We ran r2SCAN+rVV10 on NbRbO3 (R3m, rhombohedral) and found that its compression modulus is 109 GPa. We ran r2SCAN on ScMnP (P-62m) and found that its highest magnetic moment on any atom is 3.29 Bohr magnetons, its μ_0M_s is 0.73 T, its absolute DOS spin polarization at EF is 64 % and its energy of the lowest non-ferromagnetic order relative to the ferromagnetic state is 43 meV per magnetic atom. We ran r2SCAN on NiOsAl2 (P4/mmm) (no spin) and found that its crystal density is 9.87 g/cm3, its cohesive energy is 5.58 eV per atom and its electronic density of states at the Fermi level N(EF) is 0.35 per eV per atom. When α-SnO is calculated with PBE, the average volume per atom is 19.0 A^3/atom. Experimentally, SnO (P4/nmm) has a volume of 17.48 Å³/atom (diffraction).